{"formula": "Ti₄CCl₄", "sg": "P2/m", "xc": "r²SCAN+D4", "cell volume per atom [Å^3/atom]": 17.3}
{"formula": "CrGeO₄", "sg": "I4₁/a", "xc": "r²SCAN+U", "cell volume per atom [Å^3/atom]": 9.4}
{"formula": "Li₃CaMnN₃", "sg": "R-3", "xc": "r²SCAN+rVV10", "cell volume per atom [Å^3/atom]": 10.7}
{"formula": "Rb2Os2Mo6O27", "sg": "P-3", "xc": "r²SCAN+U", "cell volume per atom [Å^3/atom]": 18.6}
{"formula": "PbMnF₆", "sg": "R-3", "xc": "HSE06 hybrid DFT", "cell volume per atom [Å^3/atom]": 17.1}
{"formula": "Ba2CrS4", "sg": "Cmcm", "xc": "r2SCAN meta-GGA", "cell volume per atom [Å^3/atom]": 30.0}
{"formula": "NaNiH3", "sg": "Pm-3m", "xc": "r²SCAN+rVV10", "cell volume per atom [Å^3/atom]": 7.5}
{"formula": "Tl₂Ba₂W₃O₁₂", "sg": "P1", "xc": "DFT (PBEsol)", "cell volume per atom [Å^3/atom]": 20.8}
{"formula": "YCmH₃", "sg": "Fd-3m", "xc": "r2SCAN meta-GGA", "cell volume per atom [Å^3/atom]": 14.5}
{"formula": "Li₂CuO₂", "sg": "C2/m", "xc": "r2SCAN meta-GGA", "cell volume per atom [Å^3/atom]": 9.1, "experiment": "Li2CuO2 (Immm): volume = 9.80 Å³/atom (diffraction)"}
{"formula": "UIr2Ge2", "sg": "P4/nmm", "xc": "r2SCAN meta-GGA", "cell volume per atom [Å^3/atom]": 17.9}
{"formula": "Ba₃BeZr₆Cl₁₈", "sg": "R-3c", "xc": "r²SCAN+rVV10", "cell volume per atom [Å^3/atom]": 25.3}
{"formula": "CeFeGe3", "sg": "I4mm", "xc": "r2SCAN meta-GGA", "cell volume per atom [Å^3/atom]": 18.6}
{"formula": "NaMnVF6", "sg": "P-31c", "xc": "DFT (PBE)", "cell volume per atom [Å^3/atom]": 12.9}
{"formula": "As2SeS2", "sg": "P21/c", "xc": "r²SCAN+rVV10", "cell volume per atom [Å^3/atom]": 24.3}
{"formula": "Cu3Fe(CN)4", "sg": "Cm", "xc": "r2SCAN meta-GGA", "cell volume per atom [Å^3/atom]": 15.0}
{"formula": "K₂MoCl₄", "sg": "I4/mmm", "xc": "r²SCAN+rVV10", "cell volume per atom [Å^3/atom]": 28.0}
{"formula": "CuCr₂Se₄", "sg": "C2/m", "xc": "r²SCAN+rVV10", "cell volume per atom [Å^3/atom]": 18.8, "experiment": "CuCr2Se4 (Fd-3m): volume = 19.72 Å³/atom (293 K, diffraction)"}
{"formula": "CuCl", "sg": "P3", "case": "no spin", "xc": "r2SCAN meta-GGA", "cell volume per atom [Å^3/atom]": 26.6, "experiment": "CuCl (P63mc): volume = 21.25 Å³/atom (diffraction)"}
{"formula": "Mn₄WN₅", "sg": "I-4", "xc": "r2SCAN meta-GGA", "cell volume per atom [Å^3/atom]": 12.1}
{"formula": "Li₃Ge", "sg": "Fm-3m", "xc": "DFT (PBE)", "cell volume per atom [Å^3/atom]": 15.1}
{"formula": "KAgCu(CN)₃", "sg": "Cm", "xc": "r2SCAN meta-GGA", "cell volume per atom [Å^3/atom]": 20.4}
{"formula": "SbSCl₉", "sg": "C2/m", "xc": "r²SCAN+D4", "cell volume per atom [Å^3/atom]": 29.1}
{"formula": "Co₂PtAl₄", "sg": "P4/mmm", "xc": "DFT (PBE)", "cell volume per atom [Å^3/atom]": 14.2}